Computed values

crystal; symmetry; system; theory; volume [Å³/atom]; experimental value
SnCdO2; No. 31; +0.75% axial strain in the [010] direction; rev-vdW-DF2; 16; -
Hf6ZrTiN2; P4/mmm; P4/mmm order with 67% unlike pairs; PET-OMat-S (machine-learned potential); 18; -
trigonal iron thiogallate; -; spin-unpolarized; rev-vdW-DF2; 19; FeGa2S4 (P-3m1): volume = 19.91 Å³/atom (diffraction)
SnS (tin monosulfide); No. 11; -; r2SCAN+rVV10; 24; SnS (Pnma): volume = 24.31 Å³/atom (diffraction)
CmO2; No. 225; -; PBEsol+U; 13; -
RhZnSi2; No. 59; -; PET-OMat-S (machine-learned potential); 15; -
CuIrN4; No. 65; -; HSE06; 10; -
AsSe2; No. 12; P = 2 GPa; r2SCAN+D3(BJ); 24; -